Calculated properties

We ran DFT-HSE06 on YPaO4 (space group I41/amd) (under biaxial strain of +1.5% in the (001) plane) and found that its calculated minimum direct energy gap is 4.540 eV.

We ran PBE+SOC on Pd6GeSi2 (space group P-62m) (under biaxial strain of +3% in the (0001) plane) and found that its average DOS within approximately ±0.2 eV of the Fermi level is 0.213 states/eV per atom.

We ran DFT (LDA) on HfNb5CN5 (space group P3m1) (external pressure of 12 GPa) and found that its average DOS within approximately ±0.4 eV of the Fermi level is 0.397 states/eV per atom.

We ran optB88-vdW on BiSbSeTe2 (space group R3m) and found that its frequency of the lowest Γ-point optical mode (negative values denote imaginary frequencies) is 40.70 cm-1.

When Ta2TiC2Si (space group I4mm) is calculated with DFT-PBEsol, the ρ_calc is 9.553 g/cm^3, the mean distance to the closest neighbouring atom is 2.221 Å, the lattice constant a is 3.009 Å, the unit-cell parameter c is 17.74 Å and the average distance from the Ti site to its 5 nearest neighbors is 2.145 Å.

When Ir2Cu (space group I4/mcm) is calculated with SevenNet-0 (machine-learned potential), the formation energy per atom is 0.3 eV atom⁻¹.

When GeBi3InTe7 (space group P3m1) (external pressure of 1 GPa) is calculated with HSE06@PBE, the calculated minimum direct energy gap is 0.811 eV.

We ran DFT-PBE on a sheet of Bi3SbS3Te3 (ε_biax = -1% in plane) and found that its average electron effective mass is 0.12 m0.

We ran DFT-PBE on LaYAl2O6 (space group P-3m1) (remark: without LO-TO splitting) and found that its maximum zone-center phonon frequency (no LO-TO splitting) is 855 cm-1.

When ScPb2SbO6 (space group Fm-3m) is calculated with MACE-MPA-0 (machine-learned potential) (remark: without LO-TO splitting), the maximum zone-center phonon frequency (no LO-TO splitting) is 747 cm-1.

When Li3Pb (space group Fm-3m) is calculated with revTPSS, the average DOS within approximately ±0.2 eV of the Fermi level is 0.323 states/eV per atom and the average electron speed at the Fermi level is 8.359 10⁵ m/s.

When HfZr5N6 (space group P-6m2) is calculated with PET-OMat-S (machine-learned potential) (remark: without LO-TO splitting), the maximum zone-center phonon frequency (no LO-TO splitting) is 620 cm-1.

We ran DFT-PBE on ordered In0.5Al0.5N (space group P3m1) (under biaxial strain of +2% in the (0001) plane) and found that its volume is 14 Å³ per atom.

We ran DFT-PBE on ordered Mg0.5Hg0.5Se (space group R3m) (external pressure of 4.5 GPa) and found that its average electron effective mass is 0.06 m0.

When TiRe (space group Cmmm) is calculated with PET-OMat-S (machine-learned potential), the frequency of the lowest Γ-point optical mode (negative values denote imaginary frequencies) is 198.1 cm-1.

Experiment gives unstrained BP (F-43m) a volume of 11.68 Å³/atom (diffraction). We ran PET-OMat-S+D3(BJ) (machine-learned potential) on wurtzite BP (under biaxial strain of +1% in the (0001) plane) and found that its volume is 12 Å³ per atom.

We ran DFT (LDA) on Mg3NiO4 (space group Pm-3m) (remark: not the ground state) and found that its average DOS within approximately ±0.2 eV of the Fermi level is 0.192 states/eV per atom, its spin polarization ratio near the Fermi energy is -0.95 %, its shear modulus (VRH average) is 131.5 GPa, its Young's modulus (Voigt–Reuss–Hill average) is 320.7 GPa, its c11 is 371.2 GPa and its c12 is 99.84 GPa.

When SnGe2O6 (space group C2) (P1 order with 33% unlike pairs) is calculated with DFT-PBE, the configurational energy relative to the ordered C2 structure containing 67% unlike pairs is 8.913 meV per atom.

When In3GaTe2Se2 (space group C2) (-2.4% uniaxial strain along [001]) is calculated with DFT-r2SCAN, the volume is 30 Å³ per atom.

We ran DFT-PBE on Ba4FeNiO8 (space group Pc) (+0.75% biaxial strain in the (001) plane) and found that its volume is 17 Å³ per atom.

We ran DFT-PBE on Ge4S5TeSe2 (space group Cm) (same cell size and shape as Sn4S5TeSe2) (remark: doubtful) and found that its average DOS within approximately ±0.4 eV of the Fermi level is 0.296 states/eV per atom.

We ran DFT-HSE06 on a sheet of In5GaSe6 (ε_biax = +3% in plane) and found that its E_vac − E_CBM is 4.3 eV.

When perovskite TbNiO3 (space group Pnma) is calculated with PBE+U, the formation energy per atom is -2.5 eV atom⁻¹.

When Cs2Pb2Cl3Br3 (space group P-4m2) (under biaxial strain of +1% in the (001) plane) is calculated with DFT-PBEsol, the lattice constant a is 5.806 Å, the unit-cell parameter c is 11.46 Å, the ρ_calc is 4.411 g/cm^3, the mean distance to the closest neighbouring atom is 3.101 Å, the minimum first-shell distance around Cs is 3.995 Å and the longest center-to-vertex distance in the Cs coordination polyhedron is 4.165 Å.

We ran PBE+D3(BJ) on GaB3N3As (space group Pmm2) and found that its volume is 12 Å³ per atom.

We ran HSE06@PBE on RbAg2I3 (space group Cmcm) and found that its calculated Eg is 3.2 eV.

We ran TPSS on rocksalt ZrN (space group Fm-3m) and found that its average DOS within approximately ±0.2 eV of the Fermi level is 0.332 states/eV per atom and its average electron speed at the Fermi level is 10.24 10⁵ m/s.

We ran SevenNet-0 (machine-learned potential) on MnFe2Co (space group C2/m) (under uniaxial strain of -1.2% in the [100] direction) (remark: doubtful: it relaxed to a cell whose proportions differ from the given one's by over 8%) and found that its E_strained − E_unstrained is 2.090 meV per atom and its uniaxial stress (tension positive) is -2.277 GPa.

When cubic perovskite ScLaO3 (space group Pm-3m) (same cell size and shape as ScInO3) is calculated with revPBE, the Poisson's ratio (Voigt–Reuss–Hill average) is 0.252, the longitudinal wave velocity of the polycrystalline aggregate is 6.884 km/s, the transverse elastic wave velocity in the polycrystal is 3.965 km/s and the ΘD (elastic) is 548.2 K.

When unstrained CuO (monoclinic (tenorite), C2/c) is measured, the highest zone-centre phonon is 625 cm⁻¹ (powder, 300 K, Raman spectroscopy). When CuO (space group P42/mmc) (+1.2% uniaxial strain along [001]) is calculated with DFT (LDA) (remark: without LO-TO splitting), the maximum zone-center phonon frequency (no LO-TO splitting) is 549 cm-1.

We ran GLLB-SC on Rb2PdF6 (space group Fm-3m) and found that its calculated Eg is 4.1 eV.

We ran DFT-PBEsol on RuCo2IrSi8 (space group Pmmm) (external pressure of 12 GPa) and found that its volume is 13 Å³ per atom.